| Crystal | Space group | observed | Method | Remark | Result |
|---|---|---|---|---|---|
| ZrMn4Si2 | P42/mnm | - | DFT (PBE) | - | formation energy -0.48 eV per atom |
| tetragonal Nb-Ag compound NbAg | #123 | - | WC | - | density of states within about 0.2 eV of the Fermi level 0.988 states/eV per atom; mean Fermi velocity 5.112 10⁵ m/s |
| tetragonal ordered Ga0.8Al0.2P | #82 | - | PET-OMat-S (machine-learned potential) | without LO-TO splitting | highest zone-center phonon 420 cm⁻¹ |
| cubic perovskite CaZrO3 | - | volume = 12.99 Å³/atom (diffraction) | r2SCAN meta-GGA | - | volume 13.9 Å³ per atom |